r2SCAN predicts that GeN8PbSi4 (space group #6) has a calculated energy band gap of 2.02 eV.
rMS-RPBEl gives GaMgTiZn (space group #47) a density of states within about 0.2 eV of the Fermi energy of 0.467 states/eV per atom and an average Fermi velocity of 4.391 10⁵ m/s.
HSE06 gives LaIr2Ga2 (space group P4/nmm) a density of states within about 0.2 eV of the Fermi energy of 0.345 states/eV per atom, a Voigt–Reuss–Hill shear modulus of 44.13 GPa, a polycrystalline Young's modulus (Hill) of 120.2 GPa, a c11 of 217.3 GPa, a c12 of 93.66 GPa and a c13 of 118.6 GPa.
Experiment gives C4HClN2S2 (P21/c) at ambient pressure a volume of 16.40 Å³/atom (100 K, diffraction). r2SCAN+D3(BJ) predicts that C4HClN2S2 (space group #14) (at 1.5 gigapascals) has an atomic volume of 14.5 Å³ per atom.